Simulation summary

DFT-PBEsol predicts that O3 Pb1 Zr1 [Amm2] (-1% biaxial strain parallel to (010)) has a mean atomic volume of 14.3 Å³ per atom. Measurements on unstrained O3 Pb1 Zr1 (Amm2) find a volume of 14.36 Å³/atom (diffraction).

DFT-r2SCAN predicts that η-AuSn₄ [Ccce] (+1.5% equibiaxial strain in (010), other strain components zero) has an average nearest-neighbor distance of 2.913 Å, a shortest Sn–X distance (X in the first shell) of 2.913 Å and a maximum distance from Sn to its first-shell neighbors of 3.105 Å.